Simulation summary

crystal; symmetry; system; theory; remark; result; experiment
BiTeSe3; P21/m; at 6 GPa; HSE; -; N(E) within ~0.2 eV of E_F 0.090 states/eV per atom; -
PtSi2Ti; Pmmm, no. 47; -3% uniaxial strain along [010], other dimensions held; r²SCAN; -; "N(E) within ~0.2 eV of E_F 0.516 states/eV per atom; ⟨v_F⟩ 5.010 10⁵ m/s; strain-induced change in total energy 10.24 meV per atom; longitudinal stress in uniaxial tension (+) or compression (−) -7.648 GPa"; -
TaSe2; R-3m; +1.6% biaxial strain in the (0001) plane, other dimensions held; OFR2; -; "N(E) within ~0.2 eV of E_F 0.613 states/eV per atom; ⟨v_F⟩ 4.436 10⁵ m/s"; -
CoFePt; P63/mmc, no. 194; at 6 GPa; mBEEF; -; "N(E) within ~0.2 eV of E_F 0.279 states/eV per atom; spin polarization ratio near the Fermi energy -2.58 %; highest spin magnetic moment among all atomic sites 3.025 μ_B"; -
AlCo2Ge; Fm-3m, no. 225; -; HSE; -; "N(E) within ~0.2 eV of E_F 0.210 states/eV per atom; spin polarization ratio near the Fermi energy 11.01 %; highest spin magnetic moment among all atomic sites 0.969 μ_B"; -
CrPb; P21; -; GGA-PBEsol; -; "N(E) within ~0.2 eV of E_F 0.591 states/eV per atom; highest spin magnetic moment among all atomic sites 3.322 μ_B"; -
Ag4Al5Ni; P3m1, no. 156; -3% biaxial strain in the (0001) plane, other dimensions held; r²SCAN; -; "N(E) within ~0.2 eV of E_F 0.345 states/eV per atom; average in-plane normal stress (+ tensile, − compressive) -9.035 GPa"; -
PtAu4Cu3; Pmmm; on the lattice of NiAu4Cu3; GGA-PBEsol; -; N(E) within ~0.2 eV of E_F 0.343 states/eV per atom; -
Mn2B; I4/mcm; -; DFT-LDA; -; N(E) within ~0.2 eV of E_F 0.799 states/eV per atom; -
NiZrGeAs; P4/nmm; -; DFT-LDA; doubtful: the average over energy may be far from the value at the Fermi level itself, and can even change the other way; N(E) within ~0.2 eV of E_F 0.809 states/eV per atom; -
Ni4S4Ti; I-42m, no. 121; -; MS1; -; N(E) within ~0.2 eV of E_F 0.824 states/eV per atom; -
Ag2BaSi; R3m, no. 160; on the lattice of BaCu2Si; HSE; -; "N(E) within ~0.2 eV of E_F 0.493 states/eV per atom; ⟨v_F⟩ 5.391 10⁵ m/s"; -
La4Mg3Sn; R-3m, no. 166; -; WC; -; N(E) within ~0.2 eV of E_F 1.012 states/eV per atom; -
ZnInGeAs3; Cm; +3% biaxial strain in the (001) plane, other dimensions held; r²SCAN; -; "N(E) within ~0.2 eV of E_F 0.024 states/eV per atom; strain-induced change in total energy 19.07 meV per atom; average in-plane normal stress (+ tensile, − compressive) 3.942 GPa"; -
L12 trinickel aluminide; -; -; AM05; doubtful: the smearing may have much effect on the result; "N(E) within ~0.2 eV of E_F 1.187 states/eV per atom; spin polarization ratio near the Fermi energy -8.93 %; highest spin magnetic moment among all atomic sites 0.077 μ_B"; ordered moment 0.075 μB (cubic Cu3Au type (L1_2), for Ni, magnetisation)
CoFeSi; P63/mmc, no. 194; -; r²SCAN; -; "N(E) within ~0.2 eV of E_F 0.643 states/eV per atom; spin polarization ratio near the Fermi energy -45.58 %; highest spin magnetic moment among all atomic sites 2.715 μ_B"; -